At the DFT-HSE06 level, ordered Sn0.5Ge0.25Si0.25 (I-42d, tetragonal) shows a computed band gap of 0.59 eV.
At the DFT-r2SCAN level, Rb2W2O7 (rubidium ditungstate) (P-1, triclinic) shows a computed band gap of 4.36 eV.
According to DFT-r2SCAN, TaCaN2 (Fd-3m, cubic) has a formation energy per atom of -1.42 eV atom⁻¹. In experiments on TaCaN2 (R-3m), the formation enthalpy is -643.7 kJ/mol (powder, high-temperature oxide melt drop solution calorimetry).
At the DFT-r2SCAN level, Sn2AuNi (P-3m1, trigonal) shows a bulk modulus B0 of 110 GPa.
According to DFT-r2SCAN, InCd5Cu2S8 (P2, monoclinic) has a mass per unit volume of 4.74 g/cc, an energy above the convex hull of competing phases of 37 meV atom⁻¹, a cohesion energy of 3.12 eV atom⁻¹ and an electronic density of states at the Fermi level N(EF) of 0.35 per eV per atom.
At the r2SCAN+rVV10 level, Ca3Li4Si2N6 (C2/c, monoclinic) shows a mass per unit volume of 2.91 g/cc, an energy above the convex hull of competing phases of 13 meV atom⁻¹ and a cohesion energy of 4.63 eV atom⁻¹.
At the DFT-r2SCAN level, Si3N4 (silicon nitride) (P6/m, hexagonal) shows a V/N of 12.2 A^3/atom. As measured, Si3N4 (P63/m) has a volume of 10.42 Å³/atom (diffraction).
According to DFT-r2SCAN, AlTaO4 (aluminium tantalate) (Cmmm, orthorhombic) has a magnetic moment of 0.00 Bohr magnetons per atom.
At the r2SCAN+rVV10 level, Sb2SeO14S2 (R-3, rhombohedral) shows a magnetic moment of 0.00 Bohr magnetons per atom.
According to r2SCAN+rVV10, In2Mg3Cl8 (R-3m, rhombohedral) has a formation energy per atom of -1.82 eV atom⁻¹.
According to DFT-PBEsol, NiAu2Tl3Bi3 (P-62m) has a formation energy per atom of -0.01 eV atom⁻¹.
According to DFT-r2SCAN, IrRuTe4 (P21/c, monoclinic) (remark: with spin-orbit coupling) has an energy above the convex hull of competing phases of 53 meV atom⁻¹.
According to DFT-HSE06, KLaNb4O12 (Pmn21) has a computed Eg^dir of 4.20 eV.
According to r2SCANh, CuPdVO6 (P-421m) has a magnetic moment of 0.00 Bohr magnetons per atom.
At the DFT-r2SCAN level, WLa2N3 (Immm, orthorhombic) shows a magnetic moment of 0.00 Bohr magnetons per atom.
According to r2SCAN+rVV10, ZnB2O4 (zinc metaborate) (Pc, monoclinic) has a formation energy per atom of -2.35 eV atom⁻¹.